Calculated properties

Q: What does r²SCAN+rVV10 give for AsSe2 (C2/m)?
A: The average volume per atom is 25.6 Å^3/atom.

Q: What does r²SCAN give for BaAuSeF (Cmme)?
A: The average volume per atom is 23.6 Å^3/atom.

Task: estimate the r²SCAN result for Na₅InS₄ (No. 11).
Answer: average volume per atom 23.2 Å^3/atom

When KNb4O5F (P4/mmm) is measured, the volume is 13.15 Å³/atom (diffraction).
Task: estimate the r²SCAN result for KNb4O5F (P4/mmm).
Answer: average volume per atom 13.2 Å^3/atom

Task: estimate the r²SCAN result for TiNiAs (No. 62).
Answer: average volume per atom 13.6 Å^3/atom

Q: What does r²SCAN give for Al₂CTe (No. 122)?
A: The average volume per atom is 18.7 Å^3/atom.

Task: estimate the r²SCAN result for LaPdAu₁₁ (No. 12).
Answer: average volume per atom 19.1 Å^3/atom

Task: estimate the r²SCAN+rVV10 result for BiInSe₂ (No. 12).
Answer: average volume per atom 30.1 Å^3/atom

Task: estimate the r²SCAN result for Ca₂Ni₁₂P₇ (No. 174).
Answer: average volume per atom 12.2 Å^3/atom

Task: estimate the r²SCAN result for MgInGaF₆ (No. 149).
Answer: average volume per atom 15.7 Å^3/atom

Q: What does r²SCAN give for Ba₂(HF)₃(AsF₆)(BF₄)₂F (No. 194)?
A: The average volume per atom is 13.9 Å^3/atom.

Q: What does r²SCAN give for Y7Pt3 (P63mc)?
A: The average volume per atom is 26.9 Å^3/atom.

Q: What does r²SCAN+U give for Ca₄MnF₁₀ (No. 166)?
A: The average volume per atom is 13.0 Å^3/atom.

Task: estimate the r²SCAN+rVV10 result for In3GaTe4 (I-42m).
Answer: average volume per atom 31.0 Å^3/atom

In experiments on SnNb2O6 (C2/c), the volume is 12.87 Å³/atom (diffraction).
Q: What does r²SCAN give for SnNb2O6 (R3m)?
A: The average volume per atom is 13.9 Å^3/atom.

Task: estimate the r²SCAN result for Ba₆HfO₈ (No. 225).
Answer: average volume per atom 20.8 Å^3/atom

Task: estimate the r²SCAN result for Cu₂ZnSnSe₃S (No. 8).
Answer: average volume per atom 22.2 Å^3/atom

Q: What does r²SCAN+rVV10 give for BaCd₂P₂ (No. 164)?
A: The average volume per atom is 25.3 Å^3/atom.

Q: What does r²SCAN+rVV10 give for Y₆PdBr₁₀ (No. 2)?
A: The average volume per atom is 30.8 Å^3/atom.

Task: estimate the r²SCAN result for In2Ru2O7 (Fd-3m).
Answer: average volume per atom 11.3 Å^3/atom

Experiment gives Na6(SO4)2ClF (Fm-3m) a volume of 14.19 Å³/atom (diffraction).
Q: What does r²SCAN give for Na₆(SO₄)₂ClF (No. 225)?
A: The average volume per atom is 14.0 Å^3/atom.

As measured, Tl2Hg2PdCl8 (C2/m) has a volume of 27.05 Å³/atom (diffraction).
Q: What does r²SCAN+rVV10 give for Tl2Hg2PdCl8 (C2/m)?
A: The average volume per atom is 26.1 Å^3/atom.

Q: What does r²SCAN give for NaLaTiO₄ (No. 129)?
A: The average volume per atom is 13.2 Å^3/atom.

Measurements on Cd2B2O5 (P-1) find a volume of 11.68 Å³/atom (293 K, diffraction).
Task: estimate the r²SCAN result for Cd₂B₂O₅ (No. 2).
Answer: average volume per atom 11.7 Å^3/atom